ZnAl6SiN8 (P-42m) | PET-MAD-S 1.6 (machine-learned potential) (remark: without LO-TO splitting) | top optical phonon: 861 cm-1
Cs2FBr (R-3m) | r²SCAN (remark: without LO-TO splitting) | top optical phonon: 152 cm-1
intermetallic ScTiAu2 (P4/mmm) | PBEsol (remark: without LO-TO splitting) | top optical phonon: 244 cm-1
chlorosilane (SiH3Cl) (Cmc2_1), external pressure of 4 GPa | rVV10 (remark: without LO-TO splitting) | top optical phonon: 2309 cm-1
cesium cobalt phosphide CsCo2P2 (I4/mmm), uniaxial strain ε = +0.8% along [001] | HSE06 (remark: without LO-TO splitting) | top optical phonon: 414 cm-1
Cu2CdSiS2Te2 (C2), uniaxial strain ε = -1% along [001] | r²SCAN (remark: without LO-TO splitting) | top optical phonon: 465 cm-1
yttrium tin telluride Y2SnTe4 (C2/m) | LDA (remark: without LO-TO splitting) | top optical phonon: 184 cm-1
alpha-tungsten hexachloride, external pressure of 8 GPa | HSE06+D3 (remark: without LO-TO splitting) | top optical phonon: 453 cm-1; vs measured: WCl6 (R-3) at ambient pressure: highest zone-centre phonon = 409 cm⁻¹ (powder, 295 K, FT-Raman)
Sn2MoSiO6 (R3) | rVV10 (remark: without LO-TO splitting) | top optical phonon: 649 cm-1
intermetallic SrCaAgBi (F-43m) | MACE-MPA-0 (machine-learned potential) (remark: without LO-TO splitting) | top optical phonon: 127 cm-1
intermetallic Sc2Zn4AlGa3 (C222), lattice parameters set to Y2Zn4AlGa3 values | PBEsol (remark: without LO-TO splitting) | top optical phonon: 301 cm-1
zinc(II) sulfide (ZnS) (P3m1) | HSE06 (remark: without LO-TO splitting) | top optical phonon: 343 cm-1; vs measured: ZnS (F-43m): highest zone-centre phonon = 277 cm⁻¹ (Raman scattering at room temperature)
Cs2Rb2BeAsP (R3m) | PBEsol (remark: without LO-TO splitting) | top optical phonon: 814 cm-1
barium monoaluminate (BaAl2O4) (P6_322), uniaxial strain ε = +0.75% along [1-100] | B3LYP+SOC (remark: without LO-TO splitting) | top optical phonon: 958 cm-1
titanium niobium carbide Ti7NbC4 (R3m) | HSE06 (remark: without LO-TO splitting) | top optical phonon: 750 cm-1
sodium silver fluoride NaAgF2 (P2_1/m), uniaxial strain ε = -1% along [100] | r²SCAN+D3(BJ) (remark: without LO-TO splitting) | top optical phonon: 326 cm-1